With r2SCAN, from the optical spectrum, we obtain for AuBe5-type Cu5Zr a plasma energy of the free electrons of 4.07 eV. With r2SCAN+rVV10, from the optical spectrum, we obtain for LuS3 (Cmcm) a plasma energy of the free electrons of 6.95 eV. With PBEsol, from the optical spectrum, we obtain for C2ScU (#166) (wavelength: 633, thickness: 10) a plasma energy of the free electrons of 2.86 eV. With r2SCAN, from the optical spectrum, we obtain for dinickel boride (#140) a plasma energy of the free electrons of 5.07 eV. With r2SCAN, from the optical spectrum, we obtain for P3Pd7ScSr2 (#119) a plasma energy of the free electrons of 3.06 eV. Calculations on C15 NaPt2 with r2SCAN, from the optical spectrum yield a plasma energy of the free electrons of 5.55 eV. Calculations on YNiZn (P-62m) with r2SCAN, from the optical spectrum yield a plasma energy of the free electrons of 3.84 eV. Calculations on IrO3 (Cmcm) with r2SCAN, from the optical spectrum yield a plasma energy of the free electrons of 3.63 eV. Calculations on Lu3ScPd4 (Im-3m) (wavelength: 633, thickness: 10) with PBEsol, from the optical spectrum yield a plasma energy of the free electrons of 6.69 eV. With r2SCAN, from the optical spectrum, we obtain for KSrNb2O6 (Fm-3m) a plasma energy of the free electrons of 3.89 eV. Calculations on dizirconium silicide (#140) with r2SCAN+rVV10, from the optical spectrum yield a plasma energy of the free electrons of 3.57 eV. Calculations on MgPd2Sn (#225) with r2SCAN, from the optical spectrum yield a plasma energy of the free electrons of 7.56 eV. Calculations on Ge2MgSr2 (#127) with r2SCAN, from the optical spectrum yield a plasma energy of the free electrons of 2.58 eV. With r2SCAN+rVV10, from the optical spectrum, we obtain for CCo2LuSi (#63) a plasma energy of the free electrons of 3.20 eV. Calculations on ScZnGeP (P4/nmm) (wavelength: 1550, thickness: 10) with PBEsol, from the optical spectrum yield a plasma energy of the free electrons of 3.99 eV. With r2SCAN, from the optical spectrum, we obtain for GeNaPt (#62) a plasma energy of the free electrons of 4.52 eV. With r2SCAN, from the optical spectrum, we obtain for Pd2Se3Te4 (#157) (wavelength: 633, thickness: 10) a plasma energy of the free electrons of 5.90 eV. Calculations on KCuI4 (Cm) with r2SCAN+rVV10, from the optical spectrum yield a plasma energy of the free electrons of 4.03 eV. Calculations on Al5Cu8Re2 (#139) (wavelength: 633, thickness: 10) with r2SCAN+rVV10, from the optical spectrum yield a plasma energy of the free electrons of 5.49 eV. With PBEsol, from the optical spectrum, we obtain for RhSiSr3 (#129) (wavelength: 633, thickness: 10) a plasma energy of the free electrons of 2.08 eV. Calculations on K2MgPd2 (P4/nmm) (wavelength: 633, thickness: 10) with PBEsol, from the optical spectrum yield a plasma energy of the free electrons of 4.27 eV. Calculations on C49 hafnium disilicide with r2SCAN, from the optical spectrum yield a plasma energy of the free electrons of 3.96 eV. Measurements on it find a plasma energy of 1.5 eV (Drude parameters from optical data collated by Nava et al.). Calculations on CaIn2Pb (#123) with r2SCAN, from the optical spectrum yield a plasma energy of the free electrons of 7.85 eV. With r2SCAN+rVV10, from the optical spectrum, we obtain for hafnium diarsenide (#62) a plasma energy of the free electrons of 1.63 eV. Calculations on BaBiMgSn (#139) with r2SCAN+rVV10, from the optical spectrum yield a plasma energy of the free electrons of 3.92 eV. With r2SCAN, from the optical spectrum, we obtain for Al3GeMg (#129) a plasma energy of the free electrons of 6.91 eV. With r2SCAN+rVV10, from the optical spectrum, we obtain for Cu8KSe8 (#139) a plasma energy of the free electrons of 3.46 eV. With PBEsol, from the optical spectrum, we obtain for BaMg4Cd4 (I4/mmm) (wavelength: 800, thickness: 10) a plasma energy of the free electrons of 5.48 eV. Calculations on MgAu2 (Cmcm) with r2SCAN, from the optical spectrum yield a plasma energy of the free electrons of 7.08 eV. Calculations on AlGaPt (#216) (wavelength: 633, thickness: 10) with PBEsol, from the optical spectrum yield a plasma energy of the free electrons of 8.17 eV. Calculations on Chevrel-phase YMo6S8 (R-3) with r2SCAN, from the optical spectrum yield a plasma energy of the free electrons of 1.48 eV. With r2SCAN, from the optical spectrum, we obtain for Nb3Ta2 (#69) (wavelength: 827, thickness: 10) a plasma energy of the free electrons of 8.08 eV.